First-principles data

Compound; Symmetry; System; Method; Remark; Highest Γ-point phonon frequency [1/cm]; experiment
TlAgSe; P4/nmm; -; rev-vdW-DF2; without LO-TO splitting; 138; -
Pd6AuCu2Sn3; No. 47; -2.25% equibiaxial strain in (010), other strain components zero; DFT (r2SCAN); without LO-TO splitting; 221; -
C18H10Cl2; No. 2; pressurized to 4 GPa; HSE06+D3(BJ); without LO-TO splitting; 3260; -
Y3Fe2Co6Ni; No. 166; -; PET-OMat-S (machine-learned potential); without LO-TO splitting; 277; -
V8Ge; I4/mmm; -; DFT (PBEsol); without LO-TO splitting; 305; -
Ti2MnFeIr2Al2; No. 115; -; rVV10; without LO-TO splitting; 378; -
Pd3Si; No. 221; -; MACE-MPA-0 (machine-learned potential); without LO-TO splitting; 240; -
ZnNiPd6; P4/mmm; -; MACE-MPA-0 (machine-learned potential); without LO-TO splitting; 208; -
Pt3ZnSb2; No. 63; -; MACE-MPA-0 (machine-learned potential); without LO-TO splitting; 183; -
Y3GaSe2; No. 71; -; PET-MAD-S 1.6 (machine-learned potential); without LO-TO splitting; 200; -
Y3Ru2Pb; No. 123; -; PET-OMat-S (machine-learned potential); without LO-TO splitting; 208; -
Cu2TiO4; No. 227; -; MACE-MPA-0 (machine-learned potential); without LO-TO splitting; 661; -
hcp copper; -; (0001) in-plane biaxial strain of +1.5%; GFN1-xTB (tight binding); without LO-TO splitting; 152; -
Mn2PtIn; No. 216; -; MACE-MPA-0 (machine-learned potential); without LO-TO splitting; 173; -
TiNi6Al; No. 25; -; PET-OMat-S (machine-learned potential); without LO-TO splitting; 327; -
PtAg3; No. 194; input structure: Cmcm, No. 63; EAM (force field); without LO-TO splitting; 184; -
VNi7; No. 225; -; MEAM (force field); without LO-TO splitting; 406; -
RbCuAg2Se2; No. 12; -; DFT (PBEsol); without LO-TO splitting; 318; -
Sc5RhPt4; No. 123; -; PET-OMAD-S (machine-learned potential); without LO-TO splitting; 287; -
V7AlN2; No. 225; -; hybrid DFT (HSE06); without LO-TO splitting; 739; -
strontium metaplumbate; No. 221; -; DFT (PBEsol); without LO-TO splitting; 624; -
TiAg2Al; No. 123; -; DFT (r2SCAN); without LO-TO splitting; 241; -
La5OsSe4; No. 87; -; PET-OMat-S (machine-learned potential); without LO-TO splitting; 160; -
O3-sodium cobalt oxide; No. 166; uniaxially strained by -0.5% along [1-100]; DFT (PBEsol); without LO-TO splitting; 578; unstrained NaCoO2 (R-3m): highest zone-centre phonon = 586 cm⁻¹ (powder, Raman scattering)
Co4Ni3Pd; No. 10; -; EAM (force field); without LO-TO splitting; 307; -
ordered Cd0.75Zn0.25Te; No. 215; -; DFT (PBEsol); without LO-TO splitting; 166; -
SrPbIn2Al2Te8; No. 89; -; DFT (PBEsol); without LO-TO splitting; 314; -
CsPdO6I; No. 149; -; SevenNet-l3i5 (machine-learned potential); without LO-TO splitting; 619; -
PtPd2Au; No. 123; -; EAM (force field); without LO-TO splitting; 179; -
Cu2Ag6In; No. 71; -; DFT (PBEsol); without LO-TO splitting; 174; -
Cd2LuSbO6; No. 12; -; MACE-MPA-0 (machine-learned potential); without LO-TO splitting; 693; -
Ti2WGa2; No. 127; -; PET-OMat-S (machine-learned potential); without LO-TO splitting; 352; -